First-principles data

Ruddlesden–Popper Sr$_{3}$Ti$_{2}$O$_{7}$ [I4/mmm] was studied in DFT-HSE06, where its theoretical band gap equals 3.47 eV. Experiment gives it a band gap of 3.44 eV (powder, 295 K, diffuse reflectance).
ScRhO3 [Pnma] was studied in DFT-HSE06, where its theoretical band gap equals 2.88 eV.
a (100)-oriented spinel ZnV$_{2}$O$_{4}$ surface was studied in DFT-r2SCAN, where its adsorption energy of whole NH3 in r2SCAN equals -1.29 eV.
Within a search for other structures (r²SCAN, from learned potentials' guesses), orthorhombic Cu$_{7}$Se$_{4}$ [Pnma] is found to have a height above the crystal of the lowest other structure that a search finds of -3 meV per atom.
Within DFT-r2SCAN, tetragonal Ir$_{3}$BeGa$_{2}$ [P4mm] is found to have a volume of 12.8 Å³ per atom.
Within DFT-r2SCAN, a (11-21)-oriented hexagonal Cu$_{3}$As surface [P6$_{3}$cm] (remark: perhaps lowered by a distortion) is found to have a surface energy of 0.65 J/m².
Within DFT-r2SCAN, trigonal Zr$_{3}$Cd$_{2}$B$_{4}$ [P-3m1] is found to have a net moment of 0.00 μB per atom.
Within DFT-r2SCAN, a (310)-oriented monoclinic Pt$_{3}$InSn$_{5}$ surface [C2/c] is found to have a work function of 4.27 eV.
Within DFT-r2SCAN, hexagonal NiGa [P6/mmm] is found to have an energy of formation of -0.40 eV per atom. In the lab, NiGa (Pm-3m) shows a formation enthalpy of -89.7 kJ/mol (give or take 0.02, by high-temperature direct synthesis calorimetry).
ScNbO4 [P2/c] was studied in DFT-r2SCAN, where its density equals 4.24 g/cm³, its energy above competing phases equals 17 meV/atom and its cohesive energy equals 6.96 eV/atom.
orthorhombic CrTa$_{5}$Te$_{4}$ [Cmmm] was studied in r²SCAN+rVV10, where its volume equals 21.7 Å³ per atom.
A (11-2) slab of monoclinic La$_{6}$O$_{8}$(O$_{2}$) [C2/m] was studied in DFT-r2SCAN, where its surface energy equals 0.71 J/m².
Within r²SCAN+D4, triclinic (As$_{4}$S$_{5}$)(S$_{8}$)$_{3}$ [P1] is found to have a net moment of 0.00 μB per atom.
a (01-12)-oriented rhombohedral Mg$_{2}$Ni$_{3}$Pt surface [R-3m] was studied in DFT-r2SCAN, where its surface energy equals 1.72 J/m².
orthorhombic ordered Hf$_{1.5}$ZrTi$_{0.5}$C$_{2}$N [Pmma] was studied in DFT-PBEsol, where its bulk modulus equals 254 GPa.
TaPtAl [F-43m] was studied in r²SCANh, where its net moment equals 0.00 μB per atom.
Within DFT-r2SCAN, orthorhombic Er$_{2}$TiTa$_{2}$Si$_{4}$ [Pnma] (remark: 4f moments left out) is found to have a net moment of 0.00 μB per atom.
rhombohedral HgSn$_{9}$Se$_{18}$ [R-3m] was studied in r²SCAN+rVV10, where its shear modulus equals 12 GPa and its Young's modulus equals 31 GPa.
Within DFT-r2SCAN, ZnMoN2 [P63/mmc] is found to have an energy of formation of -0.42 eV per atom.
a (100)-oriented orthorhombic Cr$_{2}$RhO$_{6}$ surface [Cmmm] was studied in DFT-r2SCAN, where its surface energy equals 1.24 J/m².
Within DFT-r2SCAN, the (105) surface of Ta2VO6 [I41/amd] is found to have a work function of 4.18 eV.
rhombohedral CeSmN$_{2}$ [R-3m] was studied in DFT-r2SCAN, where its bulk modulus equals 142 GPa.
Within DFT-r2SCAN, monoclinic W$_{3}$Ni$_{4}$Pt$_{2}$ [P2$_{1}$/m] is found to have an energy of formation of -0.16 eV per atom.
a (0001)-oriented hexagonal MnTa$_{3}$Se$_{6}$ surface [P6$_{3}$22] was studied in r²SCAN+rVV10, where its surface energy equals 0.67 J/m².